Simulation summary

Within DFT-HSE06, Ca2TbUO6 in R3 (remark: 4f moments left out) is found to have a highest U on-site moment magnitude within atom-centered spheres of 0.89 μ_B.
Cr3W(PO4)6 in P1 was studied in DFT-HSE06, where its highest Cr on-site moment magnitude within atom-centered spheres equals 1.72 μ_B.
Within DFT-HSE06, Ca3Fe2Mo2O12 in P1 is found to have a highest Fe on-site moment magnitude within atom-centered spheres of 3.99 μ_B and a highest O on-site moment magnitude within atom-centered spheres of 0.14 μ_B.
FrYbSe2 in R-3m was studied in DFT-HSE06, where its highest Yb on-site moment magnitude within atom-centered spheres equals 0.96 μ_B.
PbBi2Fe2TiO9 in Cmm2 was studied in DFT-HSE06, where its highest Fe on-site moment magnitude within atom-centered spheres equals 3.81 μ_B and its highest O on-site moment magnitude within atom-centered spheres equals 0.23 μ_B.
Mn3(SeO3)3·H2O in P-1 was studied in DFT-HSE06, where its highest Mn on-site moment magnitude within atom-centered spheres equals 4.28 μ_B. In experiments on it, the ordered moment is 4.3 μB (triclinic selenite hydrate, for Mn, 2 K, neutron powder diffraction).
Li4TiMoO6 in C2 was studied in DFT-HSE06, where its highest Mo on-site moment magnitude within atom-centered spheres equals 1.03 μ_B.
CsAg2MoBr8 in P-1 was studied in DFT-HSE06, where its highest Mo on-site moment magnitude within atom-centered spheres equals 2.17 μ_B, its highest Ag on-site moment magnitude within atom-centered spheres equals 0.32 μ_B and its highest Br on-site moment magnitude within atom-centered spheres equals 0.13 μ_B.
Within DFT-HSE06, BaCoRhO6 in P1 is found to have a highest Rh on-site moment magnitude within atom-centered spheres of 1.09 μ_B, a highest Co on-site moment magnitude within atom-centered spheres of 0.85 μ_B and a highest O on-site moment magnitude within atom-centered spheres of 0.38 μ_B.
CrSnSbO6 in P-31c was studied in DFT-HSE06, where its highest Cr on-site moment magnitude within atom-centered spheres equals 2.45 μ_B.
BiIn2Te4 in I4/m was studied in DFT-HSE06, where its highest Bi on-site moment magnitude within atom-centered spheres equals 0.44 μ_B.
ZnVO3 in Cmcm was studied in DFT-HSE06, where its highest V on-site moment magnitude within atom-centered spheres equals 0.72 μ_B.
Within DFT-HSE06, K3La2CeO6 in C2/m is found to have a highest Ce on-site moment magnitude within atom-centered spheres of 0.93 μ_B.
Nb8O3(PO4)(P2O7)7 in P1 was studied in DFT-HSE06, where its highest Nb on-site moment magnitude within atom-centered spheres equals 0.49 μ_B.
Within DFT-HSE06, SrFeF4 in I4/mcm is found to have a highest Fe on-site moment magnitude within atom-centered spheres of 3.46 μ_B.
Within DFT-HSE06, SrMnF6 in Fm-3m is found to have a highest Mn on-site moment magnitude within atom-centered spheres of 2.52 μ_B.
CrRuF6 in R-3 was studied in DFT-HSE06, where its highest Cr on-site moment magnitude within atom-centered spheres equals 2.44 μ_B and its highest Ru on-site moment magnitude within atom-centered spheres equals 0.66 μ_B.
InCrO4 in Cmcm was studied in DFT-HSE06, where its highest Cr on-site moment magnitude within atom-centered spheres equals 0.79 μ_B.
Within DFT-HSE06, Sr6Ir5O15 in R32 is found to have a highest Ir on-site moment magnitude within atom-centered spheres of 0.48 μ_B.
Within DFT-HSE06, ZnRhF6 in R-3 is found to have a highest Rh on-site moment magnitude within atom-centered spheres of 0.63 μ_B.
Mn2Pd3O8 in C2/m was studied in DFT-HSE06, where its highest Mn on-site moment magnitude within atom-centered spheres equals 4.04 μ_B.
Within DFT-HSE06, caesium nickel bromide (CsNiBr3) in P63/mmc is found to have a highest Ni on-site moment magnitude within atom-centered spheres of 1.64 μ_B.
Within DFT-HSE06, RbKF3 in Imma is found to have a highest F on-site moment magnitude within atom-centered spheres of 0.48 μ_B.
PbMgMn2F8 in Cmmm was studied in DFT-HSE06, where its highest Mn on-site moment magnitude within atom-centered spheres equals 4.25 μ_B.